First-principles data

When a neutral Se vacancy (3-fold site) in Ti4MnSe8 (I-4m2) (26-atom cell) is calculated with HSE, the density of states within about 0.4 eV of the Fermi level is 0.047 states/eV per atom, the spin polarisation near the Fermi level is 72.13 %, the net spin moment of the cell is 16 μB and the largest spin moment on one atom is 4.364 μB.
When Mg₂Cd₃S₃Te₂ (#160) is calculated with r²SCAN, the hole mass (harmonic mean over directions) is 0.366 m_e.
When SrMgZn (#129) is calculated with MACE-MPA-0 (machine-learned potential), the bulk modulus is 27 GPa.
When a neutral vacant Na site (Va_{Na}) in CsNa₂H₂F (#71) (30-atom supercell, referenced to the pure elements) is calculated with DFT-LDA (remark: doubtful: it includes the strain energy of another functional's geometry), the defect formation energy is 2.21 eV.
We ran MS-PBEl on the (110) surface of HfTe2Cl2 (C2/m) (10.7 Å film) (remark: doubtful: it includes the strain energy of another functional's geometry) and found that its surface energy is -0.05 J/m2.
When a neutral vacant N site (Va_{N}) (site 3 of 6) in ScIn₃Ga₂N₆ (#156) (36-atom supercell, referenced to the pure elements) is calculated with GGA-PBEsol, the defect formation energy is 1.70 eV.
We ran revTPSS on the (111) Rb₂ReBr₆ surface (#225) (12.1-Å-thick slab) (remark: not the ground state) and found that its ionization energy is 5.47 eV.
We ran r²SCAN on the (110) surface of Y5NiAu4 (P4/mmm) (9.9 Å film) and found that its mean distance to the nearest neighbour is 2.879 Å, its distance between the film's outermost nuclei is 7.820 Å and its shortest distance between two atoms is 2.642 Å.
We ran HSE on a neutral vacant Al site (Va_{Al}) (site 2 of 2) in Sr₃Al₂Hf₃O₁₂ (#146) (40-atom supercell, referenced to the pure elements) (remark: doubtful: it includes the strain energy of another functional's geometry) and found that its defect formation energy is 12.52 eV.
When a neutral Zn-on-Mg antisite (site 2 of 3) in Mg3CdZn4O8 (P3m1) (48-atom cell, from the pure elements) is calculated with AM05 (remark: doubtful: it includes the strain energy of another functional's geometry), the defect formation energy is 2.34 eV.
We ran r²SCAN on SrPd₂Al (#194) and found that its lattice constant a is 4.347 Å, its lattice constant c is 10.79 Å, its density is 6.161 g/cm³, its mean distance to the nearest neighbour is 2.741 Å and its shortest distance between two atoms is 2.570 Å.
We ran r²SCAN+D3(BJ) on a sheet of BiSbS3 (C2/m) (2 layers) and found that its cleavage energy is 0.27 J/m2.
We ran DFT-LDA on a neutral Sb-on-Ga antisite (site 5 of 5) in Ga5Al2As4Sb3 (P1) (42-atom cell) (remark: doubtful) and found that its net spin moment of the cell is 0.246 μB and its largest spin moment on one atom is 0.062 μB.
When vacancy-ordered double perovskite cesium tellurium chloride is calculated with r²SCAN, the volume is 32.6 Å³/atom. As measured, it has a volume of 31.65 Å³/atom (diffraction).
When the (112̄0) AuIn₄Sb surface (#166) (9.2-Å-thick slab) is calculated with GGA-PBEsol, the work function is 4.17 eV.
We ran r²SCAN+rVV10 on the (101̄0) Al₅Si surface (#189) (12.7-Å-thick slab) (remark: doubtful: it includes the strain energy of another functional's geometry) and found that its surface energy is 1.22 J/m2.